r2SCAN gives Sn₂Cu₃Ag₃ (#47) (remark: without LO-TO splitting) a highest-frequency Γ mode without LO–TO splitting of 168 cm^-1.
vdW-DF2 predicts that C54 Al₂Ru has a V/N of 14.7 A^3/atom.
vdW-DF3-opt2 predicts that AgNa₂AsS₄ (#82) (remark: doubtful: it includes the strain energy of another functional's geometry) has a ΔHf of -0.59 eV atom⁻¹.
r2SCAN gives Cu2InBSe4 (Aem2) a V/N of 20.7 A^3/atom.
PET-OMat-S (machine-learned potential) predicts that Pb3S2Te (C2/m) (C2/m order) has a transverse sound velocity vt of the polycrystalline aggregate of 1.735 km s⁻¹ and a Debye temperature from elastic constants of 185.9 K.
PBEsol gives BiCa₂I (#166) a C13 of 16.46 GPa, a C33 of 36.87 GPa, a C44 of 14.84 GPa, a νH of 0.263, a longitudinal sound speed in the polycrystalline material of 3.026 km s⁻¹ and a transverse sound velocity vt of the polycrystalline aggregate of 1.717 km s⁻¹.
r2SCAN+D3(BJ) predicts that C₁₀F₈ (#14) (+0.8% strain applied along the [010] axis) (remark: doubtful) has an effective mass of electrons of 7.87 m_0.
PET-OMat-S (machine-learned potential) predicts that W₂TaCN₂ (#156) has a V/N of 10.7 A^3/atom.
HSE06 predicts that Ga₂Rh₄CrMg (#123) has a ΔHf of -0.79 eV atom⁻¹.
HSE06 gives InNi₃ (#194) (pressure: 12 GPa) a mean density of states in a window of roughly ±0.2 eV centred on EF of 0.372 states/eV per atom, a spin polarization P close to the Fermi level of -28.18 % and a max. atomic spin moment ms of 0.621 μ_B.
PET-OMat-S (machine-learned potential) predicts that Pb₅Si₄C₃ (#6) has a lowest zone-center optical phonon frequency (negative if imaginary) of 26.90 cm^-1.
LDA predicts that Al₂Au₂Ba (#139) (pressure: 0.5 GPa) (remark: doubtful: it includes the strain energy of another functional's geometry) has a H − H(P4/nmm) of 73.58 meV per atom.
SCAN+rVV10 gives SnPb₄SeTe₄ (#139) a ΔHf of -0.35 eV atom⁻¹.
r2SCAN predicts that CdTl4P4Se (R3m) (+2.4% uniaxial strain along [1-100]) has a computed energy band gap of 0.00 eV.
PBEsol gives ULiO₃ (#167) a C44 of 71.38 GPa, a νH of 0.302, a longitudinal sound speed in the polycrystalline material of 5.146 km s⁻¹, a transverse sound velocity vt of the polycrystalline aggregate of 2.742 km s⁻¹ and a Debye temperature from elastic constants of 390.9 K.
MVS predicts that GaIn₃BSb₅ (#160) has a mean density of states in a window of roughly ±0.2 eV centred on EF of 0.039 states/eV per atom.
AM05 gives IrRbCsCl₄Br₂ (#119) ((001) biaxial strain, ε = +3.6%) (remark: doubtful: the average over energy may be far from the value at the Fermi level itself, and can even change the other way) a mean density of states in a window of roughly ±0.2 eV centred on EF of 0.858 states/eV per atom.
HSE06 gives Ni₂UP₂ (#139) (+2.25% strain applied along the [110] axis) a mean density of states in a window of roughly ±0.2 eV centred on EF of 0.285 states/eV per atom, a spin polarization P close to the Fermi level of 22.66 % and a max. atomic spin moment ms of 2.042 μ_B.
r2SCAN predicts that Co₂FeHf₃ (#164) has a net spin moment of 0.35 Bohr magnetons per atom.
PBEsol predicts that TiZr₃S₈ (#215) has an effective mass of electrons of 0.60 m_0.
CHGNet 0.3.0 (machine-learned potential) gives VNiLa₂O₆ (#148) (remark: not the ground state) a lowest zone-center optical phonon frequency (negative if imaginary) of -215.2 cm^-1.
LDA predicts that TaNa₂CsSe₃O (#8) has a computed energy band gap of 2.44 eV.
WC+U gives CoNa₂F₂Cl₂ (#12) (up-up-down-down spin configuration) a net spin moment of 0.00 Bohr magnetons per atom.
r2SCAN predicts that SnAg₄Au₄ (#139) has a computed energy band gap of 0.00 eV.
TASK predicts that orthorhombic TiNiSi (Pnma) has a mean density of states in a window of roughly ±0.4 eV centred on EF of 0.427 states/eV per atom.
PBEsol gives FePSe (#71) a ΔHf of -0.16 eV atom⁻¹.
r2SCAN-L predicts that IrNi₂Mn₃Si₆ (#12) has a mean density of states in a window of roughly ±0.4 eV centred on EF of 0.471 states/eV per atom.
r2SCANh predicts that Ca₂Sb₂O₇ (#4) has a computed energy band gap of 1.93 eV. In experiments on Ca2Sb2O7 (orthorhombic, Imma), the band gap is 4.5 eV (powder, UV-vis diffuse reflectance).
PBEsol gives Al₂Ga₂As₃Sb (#156) a bulk modulus B0 of 65 GPa.
r2SCAN predicts that Al₇GaP₂As₆ (#6) ((100) biaxial strain, ε = +1%) has a computed energy band gap of 1.68 eV.
HLE16 gives Lu₅N₃O₃ (#25) an effective mass of electrons of 1.06 m_0.
rSCAN gives TaW6Ru (P4/mmm) a mean density of states in a window of roughly ±0.2 eV centred on EF of 0.664 states/eV per atom.